First-principles data

compound & symmetry & system & experimental value & method & remark & result \\
\hline
RuNbO4 & P21/c & - & - & DFT-PBE & - & D$_{calc}$ 6.435 g/cm3; mean nearest-neighbor separation 1.992 Å; a-axis length 4.717 Å; unit-cell parameter b 5.007 Å; lattice parameter c 12.14 Å; β angle of the conventional unit cell 111.8 degrees \\
KLaSn$_2$O$_6$ & P4/mmm & ε_[001] = -1%, uniaxial & - & PBE+D3(BJ) & - & average electron effective mass 0.22 m_e \\
Lu & P63/mmc & - & volume 29.69 Å³/atom (diffraction) & DFT-r2SCAN & - & volume 29.0 Å3/atom \\
SnSi$_3$CGe$_3$ & Cm & biaxially strained by -2.25% in the (001) plane & - & DFT-PBE & - & strain energy 9.671 meV atom⁻¹; mean biaxial stress (tension positive) -3.571 GPa \\
ZrSi$_4$C$_5$ & Imm2 & - & - & PET-MAD-S 1.6 (machine-learned potential) & - & wavenumber of the lowest-lying optical phonon at the Brillouin zone centre (negative if imaginary) 146.9 1/cm \\
Mo$_2$SSe$_2$Te & Pm & - & - & PET-OMat-S+D3(BJ) (machine-learned potential) & - & bulk modulus 57 GPa \\
HfZr$_3$N$_4$ & C2/m & - & - & SevenNet-0 (machine-learned potential) & without LO-TO splitting & highest phonon wavenumber at q = 0 (without LO–TO splitting) 476 1/cm \\
CoPSe3 & R-3 & at 8 GPa & - & DFT (LDA) & - & N(E) within ~0.2 eV of E$_F$ 0.412 states/eV per atom \\
TaTi$_2$C$_3$ & P$\bar{3}$m1 & - & - & DFT-PBEsol & - & N(E) within ~0.2 eV of E$_F$ 0.257 states/eV per atom; Drude ħω_p (rms average over x, y and z) 5.253 eV; basal-plane Drude plasma energy ħω_p 5.130 eV; ω$_p$ ∥ c 5.491 eV; orientationally averaged ρλ figure of merit 11.88 10⁻¹⁶ Ω m²; bulk resistivity × MFP, basal plane 12.53 10⁻¹⁶ Ω m² \\
carbon (C) & - & isolated sheet & - & DFT-PBE & - & wavenumber of the lowest-lying optical phonon at the Brillouin zone centre (negative if imaginary) 870.5 1/cm \\
Sc$_2$InAlN$_4$ & C2/m & - & - & PET-OMat-S (machine-learned potential) & - & wavenumber of the lowest-lying optical phonon at the Brillouin zone centre (negative if imaginary) 142.9 1/cm \\
GeSi$_5$ & P3m1 & biaxially strained by +0.75% in the (0001) plane & - & GFN1-xTB (tight binding) & without LO-TO splitting & highest phonon wavenumber at q = 0 (without LO–TO splitting) 430 1/cm \\
Y3Si6N11 & P4bm & +2% uniaxial strain along [001], other dimensions held & - & MACE-MPA-0+D3(BJ) (machine-learned potential) & - & strain energy 4.385 meV atom⁻¹; uniaxial normal stress (compression negative) 5.867 GPa \\
Mg$_8$S$_4$Se$_3$Te & P3m1 & biaxially strained by +2.25% in the (0001) plane & - & DFT-PBE & - & average electron effective mass 0.23 m_e \\
marcasite-type ruthenium diphosphide & Pnnm & - & volume 14.42 Å³/atom (diffraction) & PET-OMAD-S (machine-learned potential) & - & volume 14.3 Å3/atom \\
KMo$_3$S$_3$ & P6$_3$/m & - & - & PET-OMAD-S+D3(BJ) (machine-learned potential) & - & volume 18.8 Å3/atom \\
Mg$_3$MnNi$_2$ & Fd$\bar{3}$m & - & - & DFT-PBE & - & volume 15.6 Å3/atom \\
GaInBN$_3$ & Amm2 & - & - & DFT-HSE06 & - & computed energy gap 1.54 eV \\
Y$_2$AuAgSb$_4$ & P$\bar{4}$m2 & - & - & PET-OMat-S (machine-learned potential) & - & stiffness matrix element C44 32.80 GPa \\
Sr$_2$ZrHfO$_6$ & I4/m & biaxially strained by +3% in the (110) plane & - & DFT-PBEsol & - & strain energy 26.70 meV atom⁻¹; mean biaxial stress (tension positive) 10.12 GPa \\
Sc3InN4 & Fmmm & - & - & DFT-PBE & - & computed energy gap 0.66 eV \\
L12 Fe$_3$Pd & - & - & - & DFT-PBE & - & magnetic moment per atom 2.12 μB per atom \\
B$_6$N$_5$As & R32 & - & - & GFN1-xTB (tight binding) & - & computed energy gap 1.31 eV \\
Ge$_2$SSe & Pmn2$_1$ & - & - & rev-vdW-DF2 & - & a-axis length 3.786 Å; unit-cell parameter b 10.77 Å; lattice parameter c 4.353 Å; D$_{calc}$ 4.797 g/cm3; mean nearest-neighbor separation 2.515 Å \\